DFT results

La2OTe2 (space group #72)
functional: PBEsol
volume: 27.2 Å³ per atom

CaSeSrTe (space group #129)
functional: r2SCAN+rVV10
volume: 31.2 Å³ per atom

Al3Ir4RbSn (space group #129)
functional: r2SCAN+rVV10
volume: 18.4 Å³ per atom

Ru3Th (space group #127)
functional: r2SCAN
volume: 17.9 Å³ per atom

K2VO(P2O7) (space group P212121)
functional: r2SCAN+U
volume: 15.0 Å³ per atom
expt.: K2VO(P2O7) (P4bm): volume = 14.28 Å³/atom (diffraction)

Sr3Sn2Se2S3 (space group R-3m)
functional: r2SCAN
volume: 27.8 Å³ per atom

Mo2N4Zr (space group #60)
functional: r2SCAN
volume: 11.3 Å³ per atom

Hf6La2N15Y5 (space group #8)
functional: r2SCAN
volume: 13.8 Å³ per atom

silver nitrate (AgNO3) (space group #212)
functional: r2SCAN+rVV10
volume: 26.7 Å³ per atom
expt.: AgNO3 (Pbca): volume = 12.97 Å³/atom (diffraction)

Pd6SnTh (space group #225)
functional: r2SCAN
volume: 17.2 Å³ per atom

beryllium chromate (BeCrO4) (space group #152)
functional: r2SCAN+rVV10
volume: 12.2 Å³ per atom

Ba5CsKNb8O26 (space group #44)
functional: r2SCAN
volume: 15.3 Å³ per atom

Rb2Cr2O7 (space group C2/c)
functional: r2SCAN
volume: 17.7 Å³ per atom
expt.: volume = 17.69 Å³/atom (diffraction)

tetratantalum hafnium pentacarbide (HfTa4C5) (space group #87)
functional: r2SCAN
volume: 11.3 Å³ per atom

IrNi2Pt2 (space group #166)
functional: r2SCAN
volume: 13.5 Å³ per atom

lanthanum molybdenum sulfide (LaMo6S8) (space group #148)
functional: r2SCAN
volume: 18.8 Å³ per atom